Simulation summary

crystal & symmetry & case & functional & result & experimental value \\
\hline
Ca2Cu2Ag & Cmmm & - & DFT (r2SCAN) & shear modulus 19 GPa; Young's modulus 50 GPa & - \\
Nb3N (121) & #62 & - & DFT (r2SCAN) & surface energy 2.6 J/m2 & - \\
GaTe & R-3m & - & r2SCAN+D4 & computed band gap 0.5 eV & GaTe (monoclinic layered, C2/m): band gap = 1.66 eV (photoluminescence) \\
NaY(PO4)F & C2/m & - & DD-RSH-CAM with spin-orbit coupling & computed band gap 10.0 eV & - \\
CoSn2 & #12 & - & DFT (r2SCAN) & volume 22 Å³/atom & CoSn2 (I4/mcm): volume = 18.42 Å³/atom (diffraction) \\
Ca2CoRu3B4 (22-1) & #5 & spin polarization neglected & DFT (r2SCAN) & surface energy 1.7 J/m2 & - \\
PdGa8Ge3Br32 & C2/m & - & rev-vdW-DF2 & density 4.02 g/cm³; energy above competing phases 25 meV/atom & - \\
ZnInGeAs3 & #20 & - & DFT (r2SCAN) & shear modulus 37 GPa; Young's modulus 93 GPa & - \\